Computed values

Within HSE06, KHgCl₃ (potassium mercury chloride) in Pnma, orthorhombic is found to have a computed lowest direct bandgap of 3.83 eV.

Within HSE06, Cs₄HgGa₁₂Sb₆P₄ in I4̄3m, cubic is found to have a computed lowest direct bandgap of 1.43 eV.

Within HSE06, Ca₂Ge₃O₈ in R3̄m, rhombohedral is found to have a computed lowest direct bandgap of 4.96 eV and a bandgap calculated with spin–orbit coupling (SOC) of 4.56 eV.

Within HSE06, RhSiSe in Pbca, orthorhombic is found to have a computed lowest direct bandgap of 1.32 eV.

Within HSE06, PbTi₂SnW₂O₁₂ in Pc, monoclinic is found to have a computed lowest direct bandgap of 2.68 eV.

ScNbO4 in I41md was studied in HSE06, where its computed lowest direct bandgap equals 4.46 eV, its ρ equals 4.73 g/cm³ and its energy relative to the most stable decomposition products equals 36 meV/atom. Experiment gives ScNbO4 (monoclinic wolframite-type, P2/c) a band gap of 4.8 eV (powder, UV-vis diffuse reflectance).

Within HSE06, delafossite LaCuO₂ is found to have a computed lowest direct bandgap of 3.94 eV.

Within HSE06, SnAs₃ (tin arsenide) in Pnnm, orthorhombic is found to have a computed lowest direct bandgap of 0.87 eV.